Computed values

DFT-HSE06 run on AgPtSbS3 (P212121) finished: computed min. direct gap = 1.68 eV, computed Eg (with SOC) = 1.63 eV, computed direct band gap with SOC = 1.64 eV
DFT-HSE06 run on Nd3TaO7 (Cmcm) (remark: 4f levels left out) finished: computed min. direct gap = 4.97 eV, computed Eg (with SOC) = 4.91 eV, computed direct band gap with SOC = 4.91 eV
DFT-HSE06 run on Tl2SrUF8 (Pmmm) finished: computed min. direct gap = 3.53 eV
DFT-HSE06 run on Al2Si2O5(OH)4 (Cc) finished: computed min. direct gap = 7.23 eV, computed Eg (with SOC) = 7.13 eV
DFT-HSE06 run on NbO2F (Imma) finished: computed min. direct gap = 3.52 eV, computed Eg (with SOC) = 3.45 eV; vs experiment: NbO2F (ReO3 type, Pm-3m): optical gap = 3.1 eV (diffuse reflectance); NbO2F (alloy, Pm-3m): band gap = 3.1 eV (diffuse reflectance)
DFT-r2SCAN run on NaAlAs2O7 (P21/c) finished: computed min. direct gap = 3.97 eV
r2SCAN+rVV10 run on CsK2As (Fm-3m) finished: computed min. direct gap = 1.62 eV
DFT-HSE06 run on Li8ReO6 (R-3) finished: computed min. direct gap = 3.18 eV
DFT-r2SCAN run on Li2Ca4Si4O13 (P-1) finished: computed min. direct gap = 5.23 eV
DFT-HSE06 run on Ba2Co(AsO4)2 (P-1) finished: computed min. direct gap = 4.73 eV
DFT-HSE06 run on CsSrPuBr6 (P-31c) finished: computed min. direct gap = 3.59 eV
DFT-HSE06 run on Rb2CuAsO4 (P21/m) finished: computed min. direct gap = 3.51 eV, computed Eg (with SOC) = 3.51 eV
r2SCAN+U run on Ba3CaU2O9 (P-3m1) finished: computed min. direct gap = 2.65 eV, computed Eg (with SOC) = 2.31 eV
DFT-HSE06 run on Na2SmSbS4 (P2/m) (remark: 4f levels left out) finished: computed min. direct gap = 2.28 eV, computed Eg (with SOC) = 1.95 eV, computed direct band gap with SOC = 2.23 eV
DFT-HSE06 run on PbPtTeO6 (P-31c) finished: computed min. direct gap = 3.28 eV, computed Eg (with SOC) = 3.06 eV, computed direct band gap with SOC = 3.14 eV
r2SCAN+rVV10 run on C6H16Cl4CoN2 (C2/c) finished: computed min. direct gap = 2.22 eV
DFT-HSE06 run on PuVCl5 (P21/m) finished: computed min. direct gap = 2.27 eV
DFT-HSE06 run on BaMnSn2Br8 (P-1) finished: computed min. direct gap = 3.73 eV, computed Eg (with SOC) = 3.60 eV
DFT-r2SCAN run on RbKSi2O5 (P21/c) finished: computed min. direct gap = 5.18 eV
DFT-HSE06 run on Cs2Na3InO4 (P21/c) finished: computed min. direct gap = 3.67 eV, computed Eg (with SOC) = 3.67 eV
r2SCAN+rVV10 run on LaPmBr5 (P21/m) (remark: 4f levels left out) finished: computed min. direct gap = 0.71 eV
r2SCAN+rVV10 run on K3AuI2 (Immm) finished: computed min. direct gap = 3.75 eV, computed Eg (with SOC) = 3.64 eV
DFT-HSE06 run on Sr2AlNbO6 (Fm-3m) finished: computed min. direct gap = 4.52 eV, computed Eg (with SOC) = 4.48 eV
DFT-HSE06 run on C12H10N2O5 (P-1) finished: computed min. direct gap = 3.30 eV, computed Eg (with SOC) = 3.29 eV